Calculated properties

According to DD-PBE0, LaLuCu2O2Te2 [P4mm, No. 99] has a calculated direct band gap of 1.968 eV.
According to HISS, CuYIn [P63/mmc, No. 194] has a DOS within ~0.2 eV of E_F of 0.388 states/eV per atom, a G_H of 45.41 GPa, a Hill Young's modulus E_H of 112.8 GPa, a ν_H of 0.242, a speed of sound (longitudinal, polycrystalline) of 4.434 km/s and a transverse wave speed c_T in a polycrystalline solid of 2.588 km/s.
At the GFN1-xTB (tight binding) level, In4AlP4Sb [Imm2, No. 44] (+0.75% uniaxial strain parallel to [010]) shows an E_strained − E_unstrained of 0.272 meV atom⁻¹ and a uniaxial tensile stress (negative in compression) of 0.438 GPa.
According to HSEsol+SOC, InGa7Se6S2 [P3m1, No. 156] (-2% uniaxial strain parallel to [11-20]) has a calculated direct band gap of 1.836 eV.
At the r²SCAN level, CsIO3 [R3m, No. 160] shows a static dielectric constant ε_0 of 6.4.
According to r²SCAN, V4ZnC2S [P-6m2, No. 187] has a unit-cell parameter a of 3.015 angstrom, a cell parameter along the c axis of 11.72 angstrom, a density of 5.855 g cm⁻³ and a mean distance to the closest neighbouring atom of 2.158 angstrom.
At the SevenNet-0 (machine-learned potential) level, Ti2NbCu [Fm-3m, No. 225] shows a frequency of the lowest Γ-point optical mode (negative values denote imaginary frequencies) of 114.6 cm-1.
According to HSE06+BSE, Al2WO6 [P-31m, No. 162] ((0001) in-plane biaxial strain of -3.6%) has an exciton binding energy (lowest direct state) of 1.119 eV, a lowest bright exciton energy of 3.496 eV and a 589 nm refractive index with excitonic contributions included of 2.309.
At the GGA-PBEsol level, BaMg2Sb2 [I4/mmm, No. 139] shows a volume of 29.7 A^3/atom. Experimentally, BaMg2Sb2 (P-3m1) has a volume of 31.92 Å³/atom (diffraction).
According to WC, Zr4RhCu [Cmmm, No. 65] (cell parameters taken from Ti4RhCu) has a DOS within ~0.2 eV of E_F of 0.444 states/eV per atom.
According to GGA-PBEsol, LiAuC2 [P-6m2] has a volume of 15.8 A^3/atom.
According to GGA-PBEsol, ZrRhP [F-43m, No. 216] has an elastic stiffness coefficient c44 of 75.03 GPa, a ν_H of 0.342, a speed of sound (longitudinal, polycrystalline) of 5.981 km/s, a transverse wave speed c_T in a polycrystalline solid of 2.934 km/s and a Θ_D (elastic) of 379.5 K.
According to LDA, Sc2InAuO6 [P-1, No. 2] (remark: doubtful: it includes the strain energy of another functional's geometry) has a ΔH_f of -2.52 eV/atom.
At the LDA level, PNSe [P32, No. 145] shows an elastic stiffness coefficient c13 of 28.72 GPa, an elastic stiffness coefficient c33 of 111.8 GPa, an elastic stiffness coefficient c44 of 36.89 GPa, a ν_H of 0.229, a speed of sound (longitudinal, polycrystalline) of 4.869 km/s and a transverse wave speed c_T in a polycrystalline solid of 2.888 km/s.
At the PET-OMat-S (machine-learned potential) level, Ti3NiRh2 [P4/mmm, No. 123] shows a frequency of the lowest Γ-point optical mode (negative values denote imaginary frequencies) of 69.51 cm-1.
At the GGA-PBEsol level, RuPtGa2 [Fm-3m, No. 225] shows a volume of 13.9 A^3/atom.